DFT results

* YPS (space group #62): DD-RSH-CAM with spin-orbit coupling calculated E_g 0.87 eV
* Al₄SiC₄ (space group #186): r2SCAN+rVV10 cell volume per atom 11.1 A^3/atom; vs expt.: volume 11.20 Å³/atom (298 K, diffraction)